compound, symmetry, system, method, remark, result, experiment
Nb2W3Al, R-3m, -, PET-OMat-S (machine-learned potential), -, shear modulus (VRH average) 101.3 GPa; modulus of elasticity (Hill average) 262.1 GPa; second-order elastic constant C11 376.2 GPa; second-order elastic constant C12 166.5 GPa; second-order elastic constant C13 121.5 GPa; second-order elastic constant C33 341.3 GPa, -
MgLa₂SnO₆, R3̄, +2.4% uniaxial strain along [0001], HISS, -, volume 12.9 Å^3/atom, -
Zr8Pt2AgAu, I4/mmm, -2.4% biaxial strain in the (100) plane, r2SCAN, -, volume 20.2 Å^3/atom, -
LaRu₂SiAs, I4mm, +0.5% biaxial strain in the (001) plane, r2SCAN, -, lowest ω_opt(Γ) (< 0 if imaginary) 113.1 cm^-1, -
CdBiO2I, I4mm, -, HSE06, -, density ρ 7.641 g/cm3; average distance from each atom to its closest neighbor 2.476 Å; a-axis lattice constant 3.957 Å; c-axis lattice parameter 13.34 Å; average Cd-site bond length (4 nearest neighbors) 2.281 Å, -
Ca₄PCl₅, C2/m, "+2% uniaxial strain along [100], other dimensions held", HSE06, -, theoretical band gap 2.85 eV, -
CaMgVI₆, P312, -, PET-OMat-S+D3(BJ) (machine-learned potential), -, compression modulus 17 GPa, -
TlBiS2, R-3m, -, HSE06, -, theoretical band gap 0.97 eV, band gap 0.4 eV
K₂BeO₂, I4/mmm, -, HSEsol, -, electron effective mass 0.50 m₀, -
WPt2, Immm, at 12 GPa, HSE06, without LO-TO splitting, highest Γ-point phonon frequency 208 cm^-1, -
Cd₂Hg₄STe₅, P3m1, +1% uniaxial strain along [1-100], r2SCAN, -, strain-induced change in total energy 0.283 meV/atom; tension-positive uniaxial stress 0.316 GPa, -
Ta₂HfW₅, Pmm2, -, HSE06, -, volume 17.1 Å^3/atom, -
Cd5S2Se2Te, R3m, -, PBEsol, -, "near-Fermi-level density of states (DOS, window half-width ≈ 0.2 eV) 0.158 states/eV per atom", -
TaGeSi, I4mm, -, LDA, -, "near-Fermi-level density of states (DOS, window half-width ≈ 0.2 eV) 0.273 states/eV per atom; avg. Fermi velocity vF 7.756 10⁵ m/s", -
ilmenite-type cadmium metastannate, -, +2.4% biaxial strain in the (10-10) plane, r2SCAN, -, static dielectric constant 12.6, -
NaInZrSe3, P21/m, -, HSE06, -, ΔHf -1.18 eV atom⁻¹, -
Ga3AlP2As2, Fmm2, +5.4% shear strain between [010] and [001], WC, -, strain-induced change in total energy 11.51 meV/atom; shearing stress 3.084 GPa, -
CrB-type scandium monosilicide, -, "-3% uniaxial strain along [010], other dimensions held", r2SCAN, -, "near-Fermi-level density of states (DOS, window half-width ≈ 0.2 eV) 0.477 states/eV per atom; avg. Fermi velocity vF 4.664 10⁵ m/s; strain-induced change in total energy 13.70 meV/atom; tension-positive uniaxial stress -8.427 GPa", -
Ag₃SO₄F, P4̄3m, "-3% uniaxial strain along [110], other dimensions held", PBEsol, without LO-TO splitting, highest Γ-point phonon frequency 1045 cm^-1, -
GaSbSSe₃, P1, -, HSE06, -, "theoretical direct gap Eg,dir 2.453 eV; hole eff. mass (directional harmonic avg.) 0.567 m₀; shear modulus (VRH average) 9.76 GPa; modulus of elasticity (Hill average) 23.92 GPa; Poisson's ratio νH in the Hill approximation 0.226; longitudinal sound speed in the polycrystalline material 2.553 km s⁻¹", -
Hf₄Ta₄SiGe₃, Amm2, -, HSE03, -, "near-Fermi-level density of states (DOS, window half-width ≈ 0.4 eV) 0.378 states/eV per atom", -
Ta₂Cr₃Mn, R3̄m, on the lattice of Ta2V3Mn, HSEsol, -, "near-Fermi-level density of states (DOS, window half-width ≈ 0.2 eV) 0.923 states/eV per atom", -
PdNi₂InSb, P3m1, at 5 GPa, PBEsol, without LO-TO splitting, highest Γ-point phonon frequency 291 cm^-1, -
zinc-blende ZnTe, -, +1.5% uniaxial strain along [111], PBEsol, -, volume 28.1 Å^3/atom, unstrained ZnTe (F-43m): volume 28.08 Å³/atom (diffraction)
B₅N₄Sb, I4̄, -, PBEsol, -, "second-order elastic constant C13 136.7 GPa; second-order elastic constant C33 495.0 GPa; second-order elastic constant C44 246.2 GPa; Poisson's ratio νH in the Hill approximation 0.170; hardness (Vickers, empirical estimate) 31.28 GPa; longitudinal sound speed in the polycrystalline material 10.32 km s⁻¹", -
iron mononitride, I4/mmm, -, PBEsol, -, "near-Fermi-level density of states (DOS, window half-width ≈ 0.4 eV) 1.145 states/eV per atom; highest zone-center phonon frequency of the computed cell 416.3 cm^-1; maximum local spin moment 1.932 μ_B", -
InGaAl₃N₅, R3m, -, PET-OMAD-S (machine-learned potential), -, "lowest ω_opt(Γ) (< 0 if imaginary) 75.12 cm^-1; κl,avg (300 K) 77.10 W/(m K); κL perpendicular to c at 300 K 100.7 W/(m K); average κL at 300 K (isotopically pure) 79.10 W/(m K)", -
Ti₂S, P6₃/mmc, -, PBEsol, without LO-TO splitting, highest Γ-point phonon frequency 371 cm^-1, -
ZrRhBi, F-43m, "+2% biaxial strain in the (001) plane, other dimensions held", SCAN, -, strain-induced change in total energy 16.48 meV/atom; average in-plane stress (tensile positive) 5.856 GPa, -
body-centered cubic niobium, -, "+1.5% uniaxial strain along [001], other dimensions held", PET-MAD-S 1.6 (machine-learned potential), -, strain-induced change in total energy 1.668 meV/atom; tension-positive uniaxial stress 2.022 GPa, -
TaPt, Pmma, +2% uniaxial strain along [001], r2SCAN+SOC, -, theoretical band gap 0.00 eV, "unstrained TaPt (phase not stated): band gap 0 eV (a metal, no gap)"
SrCaAl₄O₈, Pm, -, PBEsol, -, static dielectric constant 10.7, -